[HSE] Ca2In2Te3 in R-3m: computed smallest valence-to-conduction band separation at the same k-point = 1.28 eV
[r2SCAN+rVV10] dolerophanite (copper oxysulfate): computed smallest valence-to-conduction band separation at the same k-point = 0.81 eV
[HSE] Y2HgTe4 in Pm: computed smallest valence-to-conduction band separation at the same k-point = 1.37 eV
[HSE] Rb2TlLuF6 in P2_1: computed smallest valence-to-conduction band separation at the same k-point = 6.16 eV
[r²SCAN] CsAs2F7 in C2/m: computed smallest valence-to-conduction band separation at the same k-point = 5.21 eV
[HSE] RbAl(SO4)2 in P-3m1: computed smallest valence-to-conduction band separation at the same k-point = 7.68 eV
[HSE] fluorite-type barium bromide in Fm-3m: computed smallest valence-to-conduction band separation at the same k-point = 5.90 eV
[HSE] AgF in R-3m: computed smallest valence-to-conduction band separation at the same k-point = 2.99 eV; vs expt.: AgF (Fm-3m): smallest direct gap = 4.63 eV (single crystal, direct transition at zone centre)
[HSE] IOF3 (iodine oxide trifluoride) in Cm: computed smallest valence-to-conduction band separation at the same k-point = 4.75 eV
[HSE] AgNiCl3 in R3c: computed smallest valence-to-conduction band separation at the same k-point = 3.67 eV
[r²SCAN] wurtzite magnesium sulphide: computed smallest valence-to-conduction band separation at the same k-point = 4.16 eV
[HSEsol] BiCuTeBr2 in R3m: computed smallest valence-to-conduction band separation at the same k-point = 1.59 eV, computed band gap including spin-orbit coupling = 0.66 eV, mass per unit volume = 6.17 g/cm^3, ΔE vs. competing phases = 36 meV/atom
[r2SCANh] LaLuO3 (lanthanum lutetium oxide) in R-3: computed smallest valence-to-conduction band separation at the same k-point = 5.60 eV, mass per unit volume = 7.77 g/cm^3; vs expt.: LaLuO3 (Pnma): optical gap = 5.6 eV (at an unstated temperature, on a single crystal)
[r²SCAN] MoBe4C3 in P6_3/mmc: computed smallest valence-to-conduction band separation at the same k-point = 0.50 eV
[HSE] LuYCl6 in C2: computed smallest valence-to-conduction band separation at the same k-point = 6.11 eV
[HSE06+D3] AgHgI in F-43m: computed smallest valence-to-conduction band separation at the same k-point = 0.41 eV, mass per unit volume = 8.27 g/cm^3, ΔE vs. competing phases = 235 meV/atom
[HSE] NbBr4 (niobium tetrabromide) in C2/m: computed smallest valence-to-conduction band separation at the same k-point = 1.82 eV
[HSE] full-Heusler Fe2TiGe in Fm-3m: computed smallest valence-to-conduction band separation at the same k-point = 1.79 eV
[HSE] MnF4 in Fdd2: computed smallest valence-to-conduction band separation at the same k-point = 4.02 eV
[PBE0] CsRb2F6 in C2/m: computed smallest valence-to-conduction band separation at the same k-point = 5.29 eV, mass per unit volume = 3.56 g/cm^3, ΔE vs. competing phases = 5 meV/atom
[r2SCAN+rVV10] Ta2O3F4 in P21/m: computed smallest valence-to-conduction band separation at the same k-point = 4.44 eV
[HSE] BiCmCl6 in P-3: computed smallest valence-to-conduction band separation at the same k-point = 4.78 eV
[HSE] Sr2Zn2O(BO3)2 in P-6: computed smallest valence-to-conduction band separation at the same k-point = 4.56 eV
[HSEsol] WICl3 in Immm: computed smallest valence-to-conduction band separation at the same k-point = 1.17 eV, mass per unit volume = 5.01 g/cm^3, ΔE vs. competing phases = 31 meV/atom